First-principles data

Measurements on Si (Fd-3m) at ambient pressure find a volume of 20.02 Å³/atom (diffraction). We ran SevenNet-0 (machine-learned potential) on bct Si [I4/mmm] (at 6 GPa) and found that its volume is 20.0 Å³/atom. When BaZn2GeGa [I4mm] is calculated with PBEsol, the intrinsic resistivity at 300 K is 24.5 uOhm cm. When monoclinic WRuN [P2/m] is calculated with r²SCAN, the mean bond length between the Ru site and its 3 nearest neighbours is 2.216 Å. We ran r²SCAN on Y2CuAl [P4/mmm] and found that its volume is 22.2 Å³/atom. As measured, SrHfO3 (monoclinic) has a formation enthalpy of -1827 kJ/mol. We ran r²SCAN+D3(BJ) on rhombohedral SrHfO3 [R-3] (remark: doubtful: it includes the strain energy of another functional's geometry) and found that its formation energy from the elements is -3.61 eV atom⁻¹. We ran vdW-DF3-opt1 on V2Te [P4/nmm] (remark: without LO-TO splitting) and found that its highest Γ-point phonon frequency is 307 cm⁻¹. When orthorhombic Zr2VB4 [Immm] (+1.2% isotropic strain within the (001) plane) is calculated with PET-OMAD-S (machine-learned potential), the E_strain is 3.854 meV/atom and the average of the two in-plane principal stresses (tension taken as positive) is 4.745 GPa. When orthorhombic Y2TiIn2 [Immm] is calculated with LDA (VWN), the net spin moment is 0.25 μ_B/atom. We ran r²SCAN on monoclinic Sr2SnPbSi [Pm] (-2.4% isotropic strain within the (010) plane) and found that its volume is 30.1 Å³/atom. We ran r²SCAN+rVV10 on rhombohedral GeSb3 [R-3m] and found that its formation energy from the elements is 0.11 eV atom⁻¹. When orthorhombic W2B3 [Imm2] is calculated with HSE06, the volume is 9.6 Å³/atom. We ran PBEsol on monoclinic SrBiBO4 [C2/m] and found that its θ_D from the mean sound velocity is 276.7 K. When tetragonal Pt2CdCu [P4mm] (lattice fixed to that of Pt2AuCu) is calculated with r²SCAN, the theoretical E_gap is 0.00 eV. When rhombohedral SrCdNBr [R-3m] is calculated with LDA, the volume is 19.8 Å³/atom. We ran r²SCAN on tetragonal Cr2Mn3Al [P4/mmm] (-1.5% isotropic strain within the (001) plane) and found that its out-of-plane strain normal to (001) is 1.017 %. We ran PBEsol on trigonal MnNi3Ga2 [P-3m1] (-0.75% isotropic strain within the (0001) plane) and found that its net spin moment is 0.64 μ_B/atom. When cubic TiIr7 [Fm-3m] (+2% isotropic strain within the (001) plane) is calculated with HSE06, the volume is 14.4 Å³/atom. When zinc blende AlAs (-0.75% isotropic strain within the (110) plane) is calculated with PBEsol, the E_strain is 1.203 meV/atom and the average of the two in-plane principal stresses (tension taken as positive) is -1.114 GPa. We ran GAM on orthorhombic Tl3NbO4 [Imm2] and found that its mean clamped-ion dielectric constant is 4.908 and its isotropically averaged refractive index n(λ → ∞) is 2.215. When rhombohedral Zr2GaAl3 [R-3m] is calculated with PET-MAD-S 1.6 (machine-learned potential), the volume is 17.2 Å³/atom. We ran LDA on NiTeSe [P3m1] (on the lattice of PdTeSe) and found that its electronic DOS in a window of about ±0.2 eV centered on the Fermi energy is 0.489 states/eV per atom and its mean Fermi speed is 5.048 10⁵ m/s. We ran HSE06 on hexagonal LaPdAs [P63/mmc] and found that its minimum optical phonon frequency ω_min at the Γ point (imaginary modes negative) is 30.70 cm⁻¹. When monoclinic Hg5ZnS5Te [Cm] (lattice fixed to that of Pb5ZnS5Te) is calculated with r²SCAN (remark: without LO-TO splitting), the highest Γ-point phonon frequency is 312 cm⁻¹. When Pt2Zn2Si [P-3m1] is calculated with r²SCAN, the volume is 15.6 Å³/atom.